{"compound": "Sr2Pd4As3Sb", "space_group": "P-4m2", "system": "neutral Sb-on-Pd antisite (Sb_Pd) (site 1 of 3), 30-site supercell, all Δμ = 0 relative to the elemental phases", "method": "r2SCAN", "energy of formation [eV]": 1.63}
{"compound": "TaNb3Co8", "space_group": "P3m1", "system": "neutral Co vacancy defect (Vac_Co) (site 2 of 4), 36-site supercell, all Δμ = 0 relative to the elemental phases", "method": "r2SCAN", "energy of formation [eV]": 2.15}
{"compound": "wolframite indium orthotantalate", "system": "Ta-site Nb (Nb_Ta), substitution level 1/4", "method": "HSE06", "cell length a [angstrom]": 4.839, "cell length b [angstrom]": 5.796, "lattice constant c [angstrom]": 5.158, "average bond length at the dopant site (6 nearest neighbors) [angstrom]": 1.997, "change in cell volume per atom [%]": -0.091}
{"compound": "Mg2SSe(110) surface", "space_group": "I-42d", "system": "6.1 Å thick film", "method": "PBEsol+D3(BJ)", "electron affinity χ [eV]": 3.18}
{"compound": "Mg8YZn4", "space_group": "C2/m", "system": "neutral Mg vacancy defect (Vac_Mg) (site 2 of 4), 52-atom supercell", "method": "r2SCAN", "DOS near E_F (about ±0.4 eV) [states/eV per atom]": 0.335}
{"compound": "Cd4Te2SSe", "space_group": "Cm", "method": "r2SCAN", "m_e* [m₀]": 0.10}
{"compound": "Hf5ZrVN7", "space_group": "R3m", "method": "SevenNet-0 (machine-learned potential)", "remark": "not the ground state", "VRH shear modulus G [GPa]": 76.23, "isotropic Young's modulus in the Voigt–Reuss–Hill (VRH) scheme [GPa]": 208.8, "elastic modulus C11 [GPa]": 358.9, "elastic modulus C12 [GPa]": 216.6, "elastic modulus C13 [GPa]": 224.7, "elastic modulus C33 [GPa]": 349.8}
{"compound": "Be6CdHgS8", "space_group": "F-43m", "method": "r2SCAN", "hole effective mass (harmonic mean over directions) [m₀]": 0.523, "energy of mixing ΔE_mix (reference states: Be3HgS4 and Be3CdS4, both in space group P-43m) [meV atom⁻¹]": -0.029}
{"compound": "BaSrZnWO6", "space_group": "F-43m", "method": "HSE06", "calculated largest eigenvalue gap in the neighborhood of the Fermi level [eV]": 4.519, "calculated electronic gap between occupied and empty levels [eV]": 4.519, "expt.": "BaSrZnWO6 (Fm-3m): band gap = 3.5 eV (powder, 295 K, diffuse reflectance)"}
{"compound": "Ag6SiSO8", "space_group": "I41/amd", "system": "Ag-site Se (Se_Ag) (5-fold site), substitution level 1/12", "method": "r²SCAN+D3(BJ)", "net magnetic moment of the simulation cell (spin only) [μB]": 1, "largest single-site spin moment (m_max) [μB]": 0.255}
{"compound": "Zr6N2O", "space_group": "Pnnm", "system": "(001) surface, 14.6 Å film", "method": "r2SCAN", "average nearest-neighbor distance ⟨d_NN⟩ [angstrom]": 2.218, "distance between the top and bottom atomic planes of the slab [angstrom]": 13.07, "shortest interatomic contact [angstrom]": 2.069}
{"compound": "indium(II) sulfide", "space_group": "R-3m", "method": "OFR2", "calculated energy gap [eV]": 0.99, "expt.": "InS (Pnnm): band gap = 1.9 eV (single crystal, 300 K, optical measurements)"}
{"compound": "Y4Bi3", "space_group": "I-43d", "system": "Bi-site Cd (Cd_Bi), substitution level 1/12", "method": "r2SCAN", "energy of substitution [eV]": 1.48}
{"compound": "HgTe", "space_group": "P3221", "system": "Mn substituting for Hg, 1 in 12", "method": "TASK", "net magnetic moment of the simulation cell (spin only) [μB]": 5.004, "largest single-site spin moment (m_max) [μB]": 4.542}
{"compound": "WIrRh3Ni3", "space_group": "P-4m2", "method": "r2SCAN", "volume [Å3/atom]": 13.0}
{"compound": "Na2AgTlF6", "space_group": "R3", "system": "neutral Na vacancy defect (Vac_Na) (site 2 of 2), 30-site supercell, all Δμ = 0 relative to the elemental phases", "method": "PBEsol+D3", "remark": "doubtful: it includes the strain energy of another functional's geometry", "energy of formation [eV]": 4.62}